Crystal & Symmetry & System & Theory & Remark & Theoretical energy gap [eV] & measured \\
\hline
MnSe & R-3m & - & r2SCAN & - & 1.51 & MnSe (NaCl type, Fm-3m): band gap = 2.5 eV \\
CaZrSeO6 & P312 & - & PBEsol & - & 1.97 & - \\
monoclinic tetrathiafulvalene (C6H4S4) & - & +1.5% biaxial strain in the (001) plane & HSE06+D3(BJ) & - & 2.28 & - \\
Sr2AuAsO6 & C2/m & +1.5% biaxial strain in the (010) plane, other dimensions held & HSE06 & - & 3.17 & - \\
Cs2LiAgBr2Cl2 & Pmm2 & - & r2SCAN & - & 3.04 & - \\
C6H9N5Pd & P-1 & at 4 GPa & rVV10 & - & 2.67 & - \\
Sr2NbN3 & C2/c & +2% biaxial strain in the (001) plane, other dimensions held & r2SCAN & - & 2.72 & - \\
Zn3S2Se & R3m & - & HSE06 & - & 2.76 & - \\
GeIF3 & Cmc21 & at 3 GPa & r2SCAN0 & - & 5.02 & - \\
C2BiO3 & C2/m & - & HSE06 & - & 3.38 & - \\
BeRuSi & I4mm & - & HSE06 & - & 0.55 & - \\
Ni5Ag3In4 & P3m1 & +4.5% uniaxial strain along [11-20], other dimensions held & PBEsol & - & 0.00 & - \\
WMo8 & I4/mmm & - & PBEsol+DMFT & - & 0.00 & - \\
Mg3Hg2STe4 & R3m & - & SCAN+rVV10 & - & 0.43 & - \\
TiPd6Bi & P4/mmm & - & HSE06 & - & 0.00 & - \\
LaPdCuLi & R3m & +3.6% shear strain between [11-20] and [1-100] & PBEsol & - & 0.00 & - \\
RbAlSe2O8 & P-3m1 & at 4 GPa & HSE06 & - & 5.24 & - \\
SrMg2Ir4Si4 & I-42m & at 7.5 GPa & HSE06 & - & 0.00 & - \\
CuNb & Pm-3m & on the lattice of CuZr & LDA & - & 0.00 & - \\
Mn4C2PSe & P-6m2 & - & HSE06 & - & 0.00 & - \\
C3H12GaN & R3m & at 2 GPa & HSE06+D3 & - & 6.80 & - \\
CdZn3O4 & Cm & on the lattice of MgZn3O4 & HSE06@PBE & - & 2.11 & CdZn3O4 (alloy, P63mc): band gap = 2.46 eV (film, near-band-edge luminescence) \\
Sn3ZrSSe7 & Cm & - & r2SCANh & - & 0.68 & - \\
InZnI3 & C2/m & - & HSEsol & - & 3.25 & - \\
Li2US3 & C2/m & - & PBEsol+U+SOC & - & 1.43 & - \\
BiCrO3 & R3c & - & PBEsol & not the ground state & 0.76 & BiCrO3 (C2/c): band gap = 2.7 eV (approximate value) \\
CaH2 & Fm-3m & +0.5% biaxial strain in the (001) plane & WC & - & 0.00 & - \\
Sn2Se3Te & P3m1 & - & TPSS & - & 0.00 & - \\
ScAuAg & I4mm & - & HSE06 & - & 0.00 & - \\
NiAg & Pmma & - & PBEsol & - & 0.00 & - \\
BePbN2 & I-42d & - & HSE06 & - & 1.23 & - \\
ScOBr & C2/m & on the lattice of ScOI & HSE06+D3(BJ) & - & 4.70 & - \\